- rhombohedral yttrium aluminum oxide (YAlO3) (space group R32), -3% axial strain in the [0001] direction: SCAN conduction-band effective mass 0.54 mₑ
- trigonal Al3P2As (space group P3m1): revPBE conduction-band effective mass 0.32 mₑ
- Ge5SnN8 (space group Pm), +1% biaxial strain in the (100) plane, other dimensions held: r²SCAN conduction-band effective mass 0.22 mₑ
- Mg6ZnO7 (space group R-3m), -1.2% biaxial strain in the (0001) plane: PBE conduction-band effective mass 0.44 mₑ
- rhombohedral ordered SnS1.25Se0.75 (space group R3m), +1.6% equibiaxial strain in (0001): LDA conduction-band effective mass 0.34 mₑ
- YGa5N6 (space group P-3m1): r²SCAN conduction-band effective mass 0.28 mₑ
- trigonal ordered Ba0.5Sr0.5Mg2Bi2 (space group P-3m1), +1.2% axial strain in the [1-100] direction: PBEsol conduction-band effective mass 0.03 mₑ
- MoSeTe (space group P-6m2): PBE+D3(BJ) (remark: doubtful) conduction-band effective mass 0.47 mₑ
- CdHg2Zn2S5 (space group Imm2), +1.5% biaxial strain in the (010) plane, other dimensions held: PBE conduction-band effective mass 0.07 mₑ
- rhombohedral sodium yttrium fluoride (NaYF4) (space group R-3m): PBEsol conduction-band effective mass 0.57 mₑ
- Bi2Te3, sheet: r2SCAN+D3(BJ) conduction-band effective mass 0.13 mₑ
- hexagonal sodium thallium oxide (NaTlO) (space group P6_3mc), +0.5% equibiaxial strain in (0001): WC conduction-band effective mass 0.26 mₑ
- trigonal ordered Mg0.2Zn0.8O (space group P3m1), +1% axial strain in the [1-100] direction: PBEsol conduction-band effective mass 0.19 mₑ
- orthorhombic ordered SrHf0.5Ti0.5O3 (space group Amm2), -1% equibiaxial strain in (001): PBEsol (remark: doubtful) conduction-band effective mass 2.25 mₑ
- Al2B2N3P (space group P-6m2): PBE+D3(BJ) conduction-band effective mass 0.24 mₑ
- tetragonal hafnium tin oxide (HfSn3O8) (space group I-42m): PBEsol conduction-band effective mass 0.22 mₑ
- monoclinic LaHO2 (space group P2_1/m), -1.5% equibiaxial strain in (001): r²SCAN conduction-band effective mass 0.57 mₑ
- orthorhombic barium lead titanium oxide (BaPbTi2O6) (space group Pmm2), shear strain of +1.5% between the [001] and [010] directions: PBEsol (remark: doubtful) conduction-band effective mass 0.69 mₑ
- tetragonal ordered Sn0.5Ge0.25Si0.25O2 (space group I-4): LDA conduction-band effective mass 0.20 mₑ
- rhombohedral ordered Sc0.75In0.25N (space group R-3m): PBE conduction-band effective mass 0.44 mₑ
- SnSi4C5 (space group R3m), -1.5% biaxial strain in the (0001) plane: GFN1-xTB (tight binding) conduction-band effective mass 0.66 mₑ
- orthorhombic strontium lead titanium oxide (SrPbTi2O6) (space group Pmm2): AM05+U (remark: doubtful) conduction-band effective mass 0.72 mₑ
- tetragonal strontium scandium niobium oxide (Sr2ScNbO6) (space group I4/m): rVV10 (remark: doubtful) conduction-band effective mass 0.78 mₑ
- rhombohedral manganese oxide (MnO) (space group R-3m), -1.5% (0001) biaxial strain, out-of-plane dimension fixed: PBEsol conduction-band effective mass 1.00 mₑ
- orthorhombic strontium lead zirconium oxide (SrPbZr2O6) (space group Pmm2), -2.4% axial strain in the [010] direction: PBE (remark: doubtful: the result may have an error that comes from the set-up or the analysis) conduction-band effective mass 1.35 mₑ
- WMoO6 (space group Amm2), +3% uniaxial strain along [010]: PBE (remark: doubtful) conduction-band effective mass 0.53 mₑ
- rhombohedral ordered Ge0.1Si0.9 (space group R3m): GFN1-xTB (tight binding) conduction-band effective mass 0.34 mₑ
- rock-salt GaN, +1.6% axial strain along [111] at fixed cross-section: PBE (remark: doubtful: the gap is so narrow that the bands may be inverted) conduction-band effective mass 0.21 mₑ; vs lab value: unstrained GaN (P63mc): electron mass = 0.22 m_e (300 K, experimental literature value)
- orthorhombic ordered GaP0.125As0.75Sb0.125 (space group Pmm2): GLLB-SC conduction-band effective mass 0.05 mₑ
- Al5PAs4 (space group R3m), +1% biaxial strain in the (0001) plane, other dimensions held: revTPSS conduction-band effective mass 0.32 mₑ
- monoclinic ordered AlP0.75As0.25 (space group Cm), -3.6% axial strain in the [010] direction: r²SCAN conduction-band effective mass 0.32 mₑ
- wurtzite CdTe (space group P6_3mc): PBEsol conduction-band effective mass 0.06 mₑ; vs lab value: CdTe (zincblende, F-43m): electron mass = 0.1 m_e